SrMnO3 in C2221 by r²SCAN+U shifted to the HSE06 gap → zero-frequency electronic refractive index 2.28, ε∞ 5.22, n at 589 nm 2.40, long-wavelength birefringence 0.134, 589 nm birefringence 0.163, reciprocal dispersive power 14; vs experiment: SrMnO3 (cubic perovskite, Pm-3m): electronic permittivity = 7.6 (ceramic, 300 K, infrared reflectivity above the phonon frequencies)
C4H10N12O2 in Cc, monoclinic by r²SCAN+rVV10 shifted to the HSE06 gap → zero-frequency electronic refractive index 1.74, ε∞ 3.04, n at 589 nm 1.79, long-wavelength birefringence 0.220, 589 nm birefringence 0.241, reciprocal dispersive power 22